{"compound": "BiSI", "space_group": "C2/m", "method": "r2SCAN+D3", "energy of formation [eV/atom]": -0.48, "lab value": "BiSI (Pnma): formation enthalpy -116.3 kJ/mol (powder, 298 K, decomposition pressure measurements)"}
{"compound": "MgHgIn", "space_group": "Imm2, No. 44", "method": "r2SCAN", "net moment [μB/atom]": 0.00}